First-principles data

CuZr (space group Pm-3m), (111) in-plane biaxial strain of +1.5% by EAM (force field) => atomic volume 17.1 Å3/atom
ordered W0.5Mo0.5O3 (space group Amm2), under 1.5 GPa by MACE-MPA-0 (machine-learned potential) => atomic volume 14.5 Å3/atom
quartz-type germanium dioxide by SevenNet-l3i5 (machine-learned potential) => atomic volume 14.4 Å3/atom [experiment: volume = 13.54 Å³/atom (298 K, diffraction)]
MgInAlO4 (space group R3m), ε_[1-100] = +2%, uniaxial by SevenNet-0 (machine-learned potential) => atomic volume 11.6 Å3/atom
Cd3ZnTe4 (space group Cmmm) by GGA-PBEsol => atomic volume 26.4 Å3/atom
tantalum phosphide (TaP) (space group P-6m2) by PET-MAD-S 1.6 (machine-learned potential) => atomic volume 15.7 Å3/atom
calcite-type VBO3 (space group R-3c), +0.5% biaxial strain in the (0001) plane by GGA-PBE => atomic volume 9.2 Å3/atom [experiment: unstrained VBO3 (R-3c): volume = 8.64 Å³/atom (diffraction)]
NiAs-type PtSn (space group P63/mmc), +2% uniaxial strain along [1-100] by MACE-MPA-0 (machine-learned potential) => atomic volume 21.0 Å3/atom [experiment: unstrained PtSn (P63/mmc): volume = 19.91 Å³/atom (diffraction)]
TaAlN2 (space group P-3m1) by SevenNet-l3i5 (machine-learned potential) => atomic volume 9.8 Å3/atom
ordered Si0.75Ge0.25O2 (space group C2) by AM05 => atomic volume 15.3 Å3/atom
Hg5STe4 (space group I4/mmm) by GGA-PBE => atomic volume 27.9 Å3/atom
Zr3W3Al2C4 (space group P3m1) by optB86b-vdW => atomic volume 13.7 Å3/atom
hexagonal graphite (carbon) by optB88-vdW => atomic volume 8.7 Å3/atom [experiment: volume = 8.82 Å³/atom (diffraction)]
FeMn2PtNi4 (space group P4mm) by GGA-PBE => atomic volume 12.4 Å3/atom
PdNi (space group R-3m) by SevenNet-0 (machine-learned potential) => atomic volume 13.4 Å3/atom
magnesium iodide (MgI2) (space group R-3m) by LDA => atomic volume 32.4 Å3/atom [experiment: MgI2 (P-3m1): volume = 34.18 Å³/atom (150 K, diffraction)]
1T-RhTe2 (space group P-3m1), -2.4% biaxial strain in the (0001) plane by PET-MAD-S 1.6 (machine-learned potential) => atomic volume 24.4 Å3/atom [experiment: unstrained RhTe2 (Pa-3): volume = 22.27 Å³/atom (diffraction)]
Sr2MnCoO6 (space group P4/mmm), (100) in-plane biaxial strain of -2.4% by LDA => atomic volume 10.2 Å3/atom
cubic dititanium carbide by GGA-PBEsol => atomic volume 13.0 Å3/atom
CsCl-type LaHg by GGA-PBEsol => atomic volume 28.3 Å3/atom [experiment: volume = 28.85 Å³/atom (diffraction)]
Pb2MgS2Se (space group P3m1) by GGA-PBEsol => atomic volume 23.8 Å3/atom
cubic germanium telluride by LAK => atomic volume 28.4 Å3/atom [experiment: volume = 27.16 Å³/atom (diffraction)]
BaFeO3 (space group Pm-3m), no spin by GGA-PBE => atomic volume 12.1 Å3/atom [experiment: BaFeO3 (R3m): volume = 13.08 Å³/atom (293 K, diffraction)]
Sr2HfTiO6 (space group I4/m), -1.5% biaxial strain in the (001) plane by SevenNet-l3i5+D3(BJ) (machine-learned potential) => atomic volume 12.6 Å3/atom
yttrium nickelate (YNiO3) (space group Pm-3m), under 3 GPa by GGA-PBEsol => atomic volume 9.9 Å3/atom
1T-titanium diselenide by LDA => atomic volume 20.1 Å3/atom [experiment: volume = 21.60 Å³/atom (diffraction)]
MoCr2 (space group Fd-3m) by MACE-MPA-0 (machine-learned potential) => atomic volume 13.1 Å3/atom
full-Heusler Ni2MnSn, (111) in-plane biaxial strain of -1.6% by MACE-MPA-0 (machine-learned potential) => atomic volume 13.7 Å3/atom [experiment: unstrained Ni2MnSn (Fm-3m): volume = 13.85 Å³/atom (diffraction)]
Pb3C2Ge (space group P3m1) by PET-MAD-S 1.6 (machine-learned potential) => atomic volume 23.0 Å3/atom
hexagonal indium nitride by r²SCAN => atomic volume 15.6 Å3/atom [experiment: volume = 15.39 Å³/atom (diffraction)]
Mg2CdZnS4 (space group C2/m) by GGA-PBEsol => atomic volume 17.6 Å3/atom
3C-silicon carbide (space group F-43m) by PET-MAD-S 1.6 (machine-learned potential) => atomic volume 10.3 Å3/atom [experiment: volume = 10.35 Å³/atom (diffraction)]